C7H10AgN3O3 (P-1): theory against experiment

### Volume
| source | value | notes |
|---|---|---|
| r2SCAN+rVV10 | 8.87 Å³/atom | calculated |
| experiment | 9.47 Å³/atom | 298 K, diffraction |